Computed values

GeSi5 (space group P-1), neutral native Si interstitial, 24-atom supercell, Si-rich conditions
functional: DFT (PBE)
remark: doubtful
energy of formation: 3.27 eV

Li2CdZnP2 (space group R3m), neutral P vacancy (next to 3 Cd, 4 Li and 1 Zn), 24-atom cell, from the pure elements
functional: DFT (PBE)
remark: doubtful
energy of formation: 2.30 eV

IrO2 (space group Pa-3), (001) surface, 4.9 Å film
functional: SevenNet-0 (machine-learned potential)
E_surf: 0.90 J/m2

LaSH(100) slab (space group P4/nmm), 16.3 Å thin film
functional: HSE06@PBE
calculated bandgap: 1.42 eV

Fe3Ni2 (space group C2/m), (100) surface, 17.0 Å film
functional: DFT (PBEsol)
total magnetic moment per atom: 1.81 Bohr magnetons per atom

SrTe2(001) slab (space group Pa-3), 11.9 Å thin film
functional: DFT (PBE)
ionization energy: 4.90 eV

CuSrBaO3(100) slab (space group C2/m), 19.5 Å thin film
functional: DFT (PBE)
average nearest-neighbour interatomic distance: 2.195 Å
film thickness (nucleus to nucleus): 17.03 Å
shortest interatomic distance: 1.934 Å

Ga3P2As(100) slab (space group Imm2), 7.8 Å thin film
functional: DFT (PBE)
ionization energy: 5.23 eV

MnTe(11-20) slab (space group P6_3/mmc), 4.2 Å thin film
functional: DFT (PBE)
remark: not the ground state
average nearest-neighbour interatomic distance: 2.763 Å
film thickness (nucleus to nucleus): 2.947 Å
shortest interatomic distance: 2.763 Å

GePtS2Se2, 2D form
functional: DFT (PBEsol)
unit cell dimension a: 3.539 Å
cell length b: 6.137 Å
geometric thickness (center to center of the outermost atoms): 2.841 Å

Ti2SiGe (space group C2/m)
functional: DFT (PBEsol)
remark: doubtful
mean carrier speed at the Fermi energy: 3.528 10⁵ m/s

cubic NbC
functional: DFT-LDA
remark: doubtful: it includes the strain energy of another functional's geometry
formation energy: -0.64 eV/atom
experimental value: formation enthalpy = -141 kJ/mol

WHf3O8(100) slab (space group Cmmm), 10.2 Å thin film
functional: PET-OMat-S (machine-learned potential)
E_surf: 1.25 J/m2

LaNiZn (space group P-62m), (10-10) surface, 12.6 Å film
functional: DFT-LDA
density of electronic states g(E) within roughly 0.2 eV on either side of the Fermi level: 0.797 states/eV per atom

TiNbGe4 (space group F222)
functional: DFT (PBEsol)
unit cell dimension a: 4.984 Å
cell length b: 8.575 Å
c lattice constant: 8.805 Å
ρ_calc: 7.613 g cm⁻³
average nearest-neighbour interatomic distance: 2.622 Å
shortest interatomic distance: 2.615 Å

pyrite-type CuS2
functional: PET-OMAD-S (machine-learned potential)
formation energy: -0.20 eV/atom

As2S3 (space group C2/m), Sn at the As position (3-fold site), with 8.33% tin
functional: r²SCAN+rVV10
calculated largest gap near EF: 0.882 eV
calculated energy of the lowest unoccupied state relative to the highest occupied state: 0.000 eV
experimental value: undoped As2S3 (amorphous): optical gap = 2.5 eV (absorption energy)

Si (space group C2/m), (001) surface, 4.7 Å film, hydrogen-capped
functional: HSE06@PBE
calculated Eg (direct): 2.824 eV
experimental value: bulk Si (diamond, Fd-3m): smallest direct gap = 3.3 eV (300 K)

Ti2SrBaO6 (space group Fm-3m)
functional: rev-vdW-DF2
volume: 12.6 Å3/atom

InBi2Sb3Te9 (space group Cm), 2D form, 2-layer stack
functional: PET-OMAD-S+D3(BJ) (machine-learned potential)
energy of cleavage: 0.77 J/m2

KF, (110) film, about 11 Å thick, with Na for the outermost K
functional: DFT (r2SCAN)
calculated bandgap: 5.49 eV

InGaSb2 (space group Pmn21), (100) surface, 4.4 Å film
functional: DFT-LDA
E_surf: 0.46 J/m2

Al2In3P5 (space group Cm), neutral Al monovacancy (site 1 of 2), 30 atoms per supercell
functional: DFT (PBE)
mean outward displacement of first-shell atoms from the defect site: 0.092 Å
maximum host-atom displacement Δr_max: 0.153 Å

MoWN2(100) slab (space group Imm2), 4.3 Å thin film
functional: DFT (r2SCAN)
work function: 4.24 eV

Al7GaTe3Se3S2 (space group Pm)
functional: PET-OMAD-S+D3(BJ) (machine-learned potential)
modulus of rigidity (Hill average): 14.79 GPa
Hill-averaged Young's modulus: 38.74 GPa
frequency of the highest optical mode at Γ in the computed cell: 449.1 cm-1
energy relative to the composition-weighted average of Ga8Te3Se3S2 and Al8Te3Se3S2 in their Pm forms: -6.171 meV/atom
Poisson's ratio νH in the Hill approximation: 0.310

In2AlP2Sb (space group I4mm)
functional: SevenNet-0 (machine-learned potential)
volume: 23.8 Å3/atom

Cd2BrCl3 (space group Fmm2)
functional: RPBE+D3
electron band mass: 0.37 m_0

Al4Y3LaO12 (space group Im-3m)
functional: MACE-MPA-0+D3(BJ) (machine-learned potential)
remark: doubtful: the cell and its end members may not have kept one structure
energy relative to the composition-weighted average of LaAlO3 and YAlO3 in their Pm-3m forms: 2.773 meV/atom

stishovite (SiO2) (space group P42/mnm), N substituting for O, under +1% of biaxial strain in the (001) plane, 12.5% N
functional: LDA (VWN)
remark: doubtful: the moment doesn't fit the electron count, so bands are partly filled on this k-mesh
calculated largest gap near EF: 3.986 eV
calculated energy of the lowest unoccupied state relative to the highest occupied state: 0.000 eV
experimental value: undoped SiO2 (P42/mnm): optical gap = 8.75 eV (single crystal, 290 K, optical absorption threshold)

CdPbSSe (space group R3m), In at the Pb position, 1-in-7 replacement
functional: DFT (PBEsol)
remark: doubtful
energy of substitution: 0.36 eV

CoOsSb4(110) slab (space group P2/m), 5.6 Å thin film
functional: DFT-LDA
work function: 4.43 eV

Cu2SrGe2(100) slab (space group I4/mmm), 6.3 Å thin film
functional: DFT (PBEsol)
average nearest-neighbour interatomic distance: 2.562 Å
film thickness (nucleus to nucleus): 4.528 Å
shortest interatomic distance: 2.381 Å